LaNiO2 in P4/mmm, -1.6% biaxial strain in the (001) plane
functional: HSEsol
remark: doubtful
average volume per atom: 12 Å3/atom

NbReMo2Se8 in Pmm2
functional: TM
density of electronic states g(E) within roughly 0.4 eV on either side of the Fermi level: 0.428 states/eV per atom

Cs2AuH in R-3m
functional: rSCAN
remark: doubtful: it includes the strain energy of another functional's geometry
enthalpy of formation: -0.2 eV/atom

MgSO4 in I-4, No. 82
functional: revTPSS
enthalpy of formation: -1.9 eV/atom
experimental value: MgSO4 (orthorhombic): formation enthalpy -1278.2 kJ/mol (298 K)

Cu2NiMo in P4mm, No. 99
functional: PET-OMat-S (machine-learned potential)
bulk modulus: 177 GPa

HfTi3C4 in Cmmm
functional: HSE06
average volume per atom: 11 Å3/atom

AlBN2 in Pmc21, No. 26
functional: PBEsol
average volume per atom: 8 Å3/atom

InAlO3 in P63/mmc, at 3 GPa
functional: PBEsol
average volume per atom: 11 Å3/atom

Nb3HfCN3 in P3m1, No. 156
functional: PBEsol+DMFT
highest long-lived on-site d-electron moment in the paramagnetic (PM) phase: 0.076 μ_B
largest instantaneous d-shell moment m_inst: 1.627 μ_B
m*/m_band: 1.050

BiCd2Ca2K4Sb3 in Fmm2, No. 42
functional: LDA
energy of mixing ΔE_mix (reference states: K2CaCdSb2 and K2CaCdBi2, both in space group P-4m2): 0.661 meV atom⁻¹

CaAg2SiSSe3 in Cm, No. 8
functional: BEEF-vdW
average volume per atom: 27 Å3/atom

MgBa2F6 in I4/mmm, No. 139, (001) plane strained biaxially by -0.75%
functional: r2SCAN
average volume per atom: 15 Å3/atom

ε-TaN in P-62m, No. 189, (0001) plane strained biaxially by +1.6%
functional: LDA
average volume per atom: 11 Å3/atom
experimental value: unstrained TaN (P-62m): volume 11.34 Å³/atom (diffraction)

ordered Ca2BO3Br0.5Cl0.5 in P3m1, No. 156
functional: r2SCAN
average volume per atom: 16 Å3/atom

Mg2BaP2 in Fddd, No. 70
functional: r2SCAN
remark: without LO-TO splitting
highest phonon wavenumber at q = 0 (without LO–TO splitting): 378 cm⁻¹

Al2IrRu3Ta2 in P4mm, No. 99
functional: BLYP
remark: doubtful: it includes the strain energy of another functional's geometry
enthalpy of formation: -0.6 eV/atom

GaSr2PO6 in Fm-3m, No. 225
functional: PBEsol
remark: doubtful
static relative permittivity: 22

CrTi2Hf in Immm, No. 71
functional: HSE06
remark: without LO-TO splitting
highest phonon wavenumber at q = 0 (without LO–TO splitting): 292 cm⁻¹

MgZn3O4 in P-4m2, +3% biaxial strain in the (001) plane
functional: PET-OMat-S (machine-learned potential)
average volume per atom: 13 Å3/atom

Rb3SbF6 in R3, No. 146
functional: r2SCAN
average volume per atom: 21 Å3/atom

YBS3 in C2/m, No. 12, (001) plane strained biaxially by +1.5%
functional: PET-OMAD-S (machine-learned potential)
elastic strain energy: 3.374 meV atom⁻¹
mean in-plane stress σ∥ (positive = tensile): 1.895 GPa

Cd2SrAs2 in P-3m1
functional: SOGGA
average volume per atom: 25 Å3/atom

ScSrBa2 in F-43m, No. 216
functional: HSE06
enthalpy of formation: 0.3 eV/atom

ordered Hg0.2Zn0.8Te0.2S0.8 in P1, No. 1
functional: r2SCAN
average volume per atom: 22 Å3/atom

Cu2CdSiSe4 in I-42m, No. 121
functional: HSE06
average volume per atom: 23 Å3/atom

Heusler YCu2In in Fm-3m
functional: LDA
enthalpy of formation: -0.4 eV/atom

Sn2Mn2Ca in I4/mmm, No. 139
functional: HSE06
total magnetic moment per atom: 0.0 Bohr magnetons per atom

RbKS in P42/mmc, No. 131
functional: PET-OMAD-S (machine-learned potential)
enthalpy of formation: -1.1 eV/atom

Sn2Rh in I4/mcm, No. 140
functional: TM
average volume per atom: 19 Å3/atom
experimental value: volume 19.25 Å³/atom (diffraction)

Bi3Sc3Cd3SeS2 in Cm, No. 8
functional: r2SCAN
average volume per atom: 32 Å3/atom

ordered PdIn0.5Al0.5 in P4/mmm, No. 123
functional: TPSS
average volume per atom: 16 Å3/atom

HfSnTiSe6 in Cm
functional: rVV10
average volume per atom: 26 Å3/atom